{"compound": "ZrTaSe2Te2", "space_group": "#187", "method": "rev-vdW-DF2", "energy of formation [eV per atom]": -0.7}
{"compound": "LiNbO3 (lithium niobium oxide)", "space_group": "#12", "lab value": "LiNbO3 (R3c): volume = 10.63 Å³/atom (293 K, diffraction)", "method": "LDA", "volume [Å³ per atom]": 11}
{"compound": "RuPdNi2Si4 (ruthenium palladium nickel silicide)", "space_group": "#6", "system": "uniaxial strain ∥ [010]: +0.75%", "method": "PBEsol", "longest distance from Ni to its first shell of neighbours [Å]": 2.446, "mean transverse strain [%]": -0.245}
{"compound": "PbSi2N4", "space_group": "#11", "method": "optB88-vdW", "hole mass (harmonic mean over directions) [m_e]": 1.393}
{"compound": "NaLaW2Se8", "space_group": "I-4", "method": "PBEsol", "mean electron mass [electron masses]": 0.96}
{"compound": "ordered Cd0.25Zn0.75S", "space_group": "#156", "system": "uniaxial strain ∥ [1-100]: -1.2%", "method": "Stillinger-Weber (force field)", "energy relative to the unstrained cell [meV/atom]": 0.849, "uniaxial stress, positive in tension [GPa]": -1.040}
{"compound": "Al2CS", "space_group": "P3m1", "method": "PBEsol", "remark": "doubtful", "elastic constant C33 [GPa]": 166.4, "Poisson's ratio (Hill average)": 0.242}
{"compound": "Co4HfZrSi4 (cobalt hafnium zirconium silicide)", "space_group": "#12", "system": "(100) in-plane biaxial strain of -0.75%", "method": "PBEsol", "density of states within about 0.2 eV of the Fermi level [states/eV per atom]": 0.502}
{"compound": "BeZnO2", "space_group": "P3m1", "system": "+1.5% biaxial strain in the (0001) plane", "method": "PBE", "static permittivity": 11}
{"compound": "ZnZrI6 (zinc zirconium iodide)", "space_group": "#146", "method": "PBE+D3(BJ)", "energy of formation [eV per atom]": -1.1}
{"compound": "Sn4ZnSe5 (tin zinc selenide)", "space_group": "#139", "system": "at 3 GPa", "method": "LDA", "calculated band gap [eV]": 0.0}
{"compound": "NaCrSe2 (sodium chromium selenide)", "space_group": "#166", "method": "PET-OMat-S (machine-learned potential)", "energy of formation [eV per atom]": -0.8}
{"compound": "PbSrNb2O6", "space_group": "I-42m", "method": "revPBE", "density of states within about 0.2 eV of the Fermi level [states/eV per atom]": 0.327}
{"compound": "WP (tungsten phosphide)", "space_group": "#109", "method": "r²SCAN", "density of states within about 0.2 eV of the Fermi level [states/eV per atom]": 0.495, "mean Fermi velocity [10⁵ m/s]": 5.056}
{"compound": "CdSbAlS4", "space_group": "#82", "method": "PBEsol", "volume [Å³ per atom]": 25}
{"compound": "Al6N5P", "space_group": "#8", "method": "PBE", "lattice constant a [Å]": 11.98, "lattice constant b [Å]": 3.240, "lattice constant c [Å]": 7.689, "density [g/cm³]": 3.023, "mean distance to the nearest neighbour [Å]": 1.941, "β of the conventional cell [°]": 104.7}